SevenNet-l3i5 (machine-learned potential) gives the Ag_Cu defect in rhombohedral CuGaTe₂ in R3̄m (sublattice concentration 1/7) a ΔE_sub of -0.07 eV.

DFT (r2SCAN) gives the (010) orthorhombic AlNbO₄ surface in Pbcn (thickness t = 5.6 Å) an ionization potential (IP) of 7.76 eV.

PET-OMat-S (machine-learned potential) predicts that monoclinic Al₃In₃Ga₂P₂As₆ in Pm has a cell volume per atom of 25.0 Å^3/atom.

HSEsol gives a free-standing 2D crystal of monoclinic HfPtSSe₃ in Cm (thickness of 4 layers) (remark: doubtful) an ionization potential (IP) of 5.66 eV.

MACE-MPA-0 (machine-learned potential) gives the (110) surface of ZrTi3N4 in P4/mmm (10.8 Å film) a surface energy of 1.23 J m⁻².

DFT-LDA gives a sheet of Ge2NBr in Pmn21 (2 layers) an ionization potential (IP) of 5.73 eV.

DFT-LDA predicts that a free-standing 2D crystal of monoclinic ordered Bi₂S₁.₅Te₁.₅ in C2/m (thickness of 2 layers) has an ionization potential (IP) of 5.27 eV.

DFT (PBE) gives the As_Si defect (site 1 of 5) in monoclinic Si₅C in C2/m (sublattice concentration 1/20) (remark: doubtful) an a-axis lattice constant of 18.72 Å, a cell parameter along the b axis of 3.634 Å and a relative variation of the volume per atom of 0.791 %.

DFT (PBE) gives the (112̄0) trigonal ordered MgS₀.₅Se₀.₅ surface in P3m1 (thickness t = 8.3 Å) a theoretical band-gap energy of 2.98 eV.

DFT-LDA gives the (112̄0) HT-LiCoO₂ surface (thickness t = 4.3 Å) an E_vac − E_F of 4.28 eV. As measured, LiCoO2 (R-3m) has a work function of 4.36 eV (p-type).

hybrid DFT (HSE06) gives Ge3Si in P-1 a theoretical largest gap near E_F of 0.975 eV and a theoretical E_gap (HOMO-LUMO) of 0.975 eV.

DFT (PBE) gives the (001) orthorhombic CdAs surface in Pbca (thickness t = 8.2 Å) an average distance from each atom to its closest neighbor of 2.568 Å, a film thickness measured between the outermost atomic centers of 5.956 Å and a shortest interatomic distance of 2.490 Å.

DFT (PBEsol) gives SiO2 in P6222 a cell volume per atom of 13.8 Å^3/atom. In the lab, it shows a volume of 13.23 Å³/atom (diffraction).

DFT (PBEsol) predicts that the Zn_As defect in tetragonal ordered Ru₂As₀.₅P₀.₅ in P4mm (sublattice concentration 1/4) has a ΔE_sub of 1.14 eV.

PBE+D3 predicts that the neutral V_Cl defect (next to 6 K) in cubic ordered Cs₀.₂₅K₀.₇₅Cl in Pm3̄m (32-atom cell, μ_i = μ_i(pure element)) (remark: doubtful: it includes the strain energy of another functional's geometry) has an energy of formation of 4.72 eV.

DFT (r2SCAN) predicts that the (100) orthorhombic ordered TiSe₀.₅S₀.₅ surface in Imm2 (thickness t = 8.4 Å) (remark: doubtful: it includes the strain energy of another functional's geometry) has a surface energy of 1.43 J m⁻².

vdW-DF-cx gives the neutral Oᵢ defect in tetragonal SrPbGe₂O₆ in P4/mmm (periodic cell with 30 atoms) (remark: doubtful: the average over energy may be far from the value at the Fermi level itself, and can even change the other way) a density of states within about 0.4 eV of the Fermi energy of 0.011 states/eV per atom.

hybrid DFT (HSE06) gives rhombohedral Zn₂AsBr in R3m a theoretical band-gap energy of 0.29 eV.

HSE06@PBE predicts that a sheet of SiS2 in P21/c (2 layers) has a theoretical band-gap energy of 4.28 eV.

r2SCAN+D3(BJ) predicts that Zr3PtS4Te4 in Pm has an a-axis lattice constant of 6.507 Å, a cell parameter along the b axis of 3.814 Å and a unit cell dimension c of 12.56 Å.

DFT (PBEsol) gives Cu3Al in Pmmn a cell volume per atom of 12.1 Å^3/atom.

DFT (PBE) gives monoclinic Si₂GeC in Pm a density of states within about 0.4 eV of the Fermi energy of 0.086 states/eV per atom and an enthalpy of mixing ΔH_mix from the Pm end members SiGe and SiC of 40.92 meV atom⁻¹.

HSE06@PBE gives MgZnO2 in R3m a theoretical min. direct gap of 3.459 eV. Experiment gives MgZnO2 (alloy, P63mc) a band gap of 4.5 eV (film).

DFT (PBE) predicts that tetragonal ordered Li₂Se₀.₅S₀.₅ in P4/mmm has a theoretical band-gap energy of 2.97 eV.